Calculated properties

gamma′-Ni3Al was studied in r2SCAN, where its net moment equals 0.22 μB/atom. When it is measured, the saturation moment per atom is 0.0575 μB (L12).

A nanosheet of WTe2 was studied in r2SCAN, where its electron affinity equals 3.74 eV.

Within Stillinger-Weber (force field), Zn4SSe2Te (space group Pmm2, #25) (under uniaxial strain of -2% in the [100] direction) is found to have a volume of 23.4 Å³/atom.

wurtzite InP was studied in RPBE, where its volume equals 27.2 Å³/atom. Experimentally, InP (F-43m) has a volume of 25.03 Å³/atom (diffraction).

Within PBEsol, Ag2Sn (space group R-3m, #166) is found to have a density of states within about 0.2 eV of the Fermi level of 0.289 states/eV per atom, a mean Fermi velocity of 11.20 10⁵ m/s, a Drude plasma energy (mean over directions) of 7.962 eV, a Drude plasma energy (in the basal plane) of 8.363 eV, a Drude plasma energy (along c) of 7.090 eV and a resistivity times mean free path, ρλ (mean over directions) of 9.823 10⁻¹⁶ Ω m².

Within PBE, AlCNi3 (space group Pm-3m, #221) (under biaxial strain of -1.5% in the (001) plane) is found to have a density of states within about 0.2 eV of the Fermi level of 0.418 states/eV per atom, an energy relative to the unstrained cell of 6.925 meV/atom and a mean in-plane stress, positive in tension of -6.819 GPa.

Si2GeO6 (space group C222, #21) was studied in PBE+D3, where its calculated smallest direct gap equals 4.739 eV.

Within PBE, GaB3As2Sb2 (space group P3m1) (+1.6% uniaxial strain along [0001], other dimensions held) is found to have a density of states within about 0.2 eV of the Fermi level of 0.046 states/eV per atom.

HfVO4 (space group I-4m2, #119) was studied in optB88-vdW, where its density of states within about 0.2 eV of the Fermi level equals 0.576 states/eV per atom, its spin polarisation near the Fermi level equals 98.66 % and its largest spin moment on one atom equals 1.016 μB.

SnSi3Ge4 (space group Amm2, #38) (shear strain of +1.2% between the [100] and [001] directions) was studied in PBE, where its energy relative to the unstrained cell equals 0.570 meV/atom and its shear stress equals 0.634 GPa.

InGa4Sb5 (space group Cm, #8) was studied in r2SCAN (remark: doubtful: the gap is so narrow that the bands may be inverted), where its mean electron mass equals 0.02 m_e.

Sn3Si5 (space group Cmm2, #35) was studied in LDA, where its volume equals 24.0 Å³/atom.

6H-ZnS (space group P63mc, #186) (under biaxial strain of -3% in the (0001) plane) was studied in PBE, where its strain normal to the (0001) plane equals 1.860 %.

Within PBEsol, Ba3TaTi2O9 (space group P4/mmm, #123) is found to have a density of states within about 0.4 eV of the Fermi level of 0.193 states/eV per atom.

GeSi5N8 (space group Pm, #6) (under biaxial strain of -1.5% in the (001) plane) was studied in PBE, where its hole mass (harmonic mean over directions) equals 1.188 m_e and its mean in-plane stress, positive in tension equals -6.771 GPa.

Mo3ReS8 (space group Pmm2, #25) (under biaxial strain of -1% in the (010) plane) was studied in r²SCAN+D3(BJ), where its volume equals 17.5 Å³/atom.

CdHgSTe (space group P3m1, #156) (under biaxial strain of +2% in the (0001) plane) was studied in PET-OMat-S (machine-learned potential), where its volume equals 32.3 Å³/atom.

CuAl2-type Zr2Ni (under biaxial strain of +3% in the (001) plane) was studied in EAM (force field), where its energy relative to the unstrained cell equals 13.77 meV/atom and its mean in-plane stress, positive in tension equals 3.965 GPa.

Mo2SSe2Te (space group Pm, #6) (under uniaxial strain of -3% in the [010] direction, other dimensions fixed) was studied in rev-vdW-DF2, where its energy relative to the unstrained cell equals 11.30 meV/atom and its uniaxial stress, positive in tension equals -5.806 GPa.

Zr2CN (space group P4/mmm, #123) (under biaxial strain of +1.5% in the (100) plane) was studied in PET-MAD-S 1.6 (machine-learned potential) (remark: without LO-TO splitting), where its top optical phonon equals 460 cm-1.

Within SevenNet-0 (machine-learned potential), ScInO3 (space group R32, #155) is found to have a volume of 12.7 Å³/atom.

Within PBE, 2H-AgGaO2 (space group P63/mmc) is found to have a volume of 12.5 Å³/atom. In experiments on AgGaO2 (Pna21), the volume is 13.59 Å³/atom (293 K, diffraction).

YScN2 (space group P4/mmm, #123) (under uniaxial strain of -0.8% in the [110] direction) was studied in PBE, where its lattice constant a equals 3.337 Å, its lattice constant c equals 4.727 Å, its density equals 5.106 g/cm³, its mean distance to the nearest neighbour equals 2.348 Å, its shortest distance from Sc to its first shell of neighbours equals 2.348 Å and its longest distance from Sc to its first shell of neighbours equals 2.371 Å.

Within PBE, LaRu3Si2 (space group P6/mmm, #191) (under biaxial strain of +2.4% in the (0001) plane) is found to have a density of states within about 0.2 eV of the Fermi level of 0.747 states/eV per atom.

Within PBEsol, cubic Heusler Ni2MnGa (under uniaxial strain of +1.5% in the [111] direction) is found to have a volume of 11.8 Å³/atom.

MnCoPd2 (space group Pmmm, #47) (under uniaxial strain of -0.5% in the [001] direction) was studied in AM05, where its volume equals 13.3 Å³/atom.

A sheet of MoSeTe was studied in HSE06 (remark: doubtful), where its ionization energy equals 5.89 eV.

ZrTaSi2 (space group Pmc21, #26) was studied in r2SCAN, where its energy of formation equals -0.69 eV/atom.

Within MACE-MPA-0 (machine-learned potential), Li4MgPbO4 (space group C2/m, #12) is found to have a shear modulus (Hill average) of 36.98 GPa, a Young's modulus (Hill average) of 94.71 GPa, a Poisson's ratio (Hill average) of 0.281, a longitudinal speed of sound in a polycrystal of 5.239 km/s, a transverse speed of sound in a polycrystal of 2.893 km/s and an elastic Debye temperature of 417.4 K.

Within PBEsol, CoFe (space group Pm-3m, #221) is found to have a bulk modulus of 217 GPa. In experiments on CoFe (Pm-3m), the bulk modulus is 188 GPa (300 K).

A sheet of ZrSeTe (+1.5% biaxial strain in its plane) was studied in r2SCAN (remark: doubtful), where its ionization energy equals 5.27 eV.

Pb2LaTaO6 (space group Pmm2, #25) was studied in LAK, where its calculated smallest direct gap equals 2.427 eV.